Computed values

formula; symmetry; method; bulk modulus K [GPa]; observed
trigonal Au5B2Pt10; P31m; DFT-r2SCAN; 216; -
hexagonal Mg2SnTe3; P63/mmc; r2SCAN+rVV10; 50; -
rhombohedral Br4F4InRb7; R3m; DFT-r2SCAN; 19; -
monoclinic Mo2O7Zn; P21; DFT-r2SCAN; 15; -
triclinic AsGe2N39Si18Zn20; P1; DFT-r2SCAN; 203; -
hexagonal Co2PaZn; P63/mmc; DFT-r2SCAN; 97; -
BeAl2O4; Fd-3m; DFT-PBEsol; 215; BeAl2O4 (chrysoberyl): bulk modulus 242 GPa (single crystal, isothermal, K' assumed 4, diamond anvil cell XRD)
orthorhombic SSbTa4; Pmma; DFT-r2SCAN; 52; -
BaBi2Ru8O24; Cm; r2SCAN+rVV10; 86; -
trigonal CHgNb2; P-3m1; DFT-r2SCAN; 162; -
triclinic Al13Ga8Li8Mg2N31SiSr8; P1; DFT-r2SCAN; 126; -
CrNb5Se8; Pm; DFT-r2SCAN; 65; -
rhombohedral Au18Ba3Cs2; R-3m; r2SCAN+rVV10; 48; -
tetragonal Be2InLiTe4; I-42m; r2SCAN+rVV10; 44; -
La3BiTe3; P213; r2SCAN+rVV10; 55; -
LaNi2P2; I4/mmm; DFT-r2SCAN; 102; -
hexagonal BaTiO3; P63/mmc; DFT-r2SCAN; 156; BaTiO3 (tetragonal, P4mm): bulk modulus 168 GPa (single crystal, 298 K, Reuss value from single-crystal elastic constants)
NiCr2O4; P43212; r2SCAN+U; 185; NiCr2O4 (I41/amd): bulk modulus 183 GPa (powder, 300 K, synchrotron XRD in helium-loaded diamond-anvil cell)
orthorhombic NbSiZr; Pnma; DFT-r2SCAN; 160; -
tetragonal CaCdF6Rb2; P4/mcc; DFT-r2SCAN; 56; -
Sc3Hf4N8; C2/m; DFT-r2SCAN; 221; -
monoclinic BiMo2O7; P2/c; DFT-r2SCAN; 80; -
2H-MoSe2; P63/mmc; DFT-r2SCAN; 35; bulk modulus 45.7 GPa
LaCo2Al9; I41/amd; DFT-r2SCAN; 109; -
triclinic Al2MgO24Si10; P1; DFT-PBEsol; 17; -
Fe7Ga3; C2/m; DFT-r2SCAN; 152; -
triclinic Al22GaGdGe6O48; P1; DFT-r2SCAN; 189; -
rhombohedral Al2Ba8Si35Zn9; R3; DFT-r2SCAN; 70; -
AlB2-type CrB2; P6/mmm; DFT-r2SCAN; 227; bulk modulus 230 GPa (powder, high-pressure X-ray diffraction)
cubic HoNi4Tl; F-43m; DFT-r2SCAN; 149; -
Zr2VAl3; Cmcm; DFT-r2SCAN; 120; -
tetragonal Al32Fe15; P4/mmm; DFT-r2SCAN; 110; -